Calculated properties

Within DFT (LDA), a (001) slab of rock-salt PbTe (Fm-3m) (film 9.8 angstroms in thickness) is found to have a calculated band gap of 0.80 eV. In the lab, bulk PbTe (rock salt, Fm-3m) shows a band gap of 0.32 eV (300 K, earlier experiment).
A (11-20) slab of ilmenite-type ZnGeO3 (film 5.0 angstroms in thickness) was studied in HSE06@PBE, where its calculated band gap equals 3.76 eV.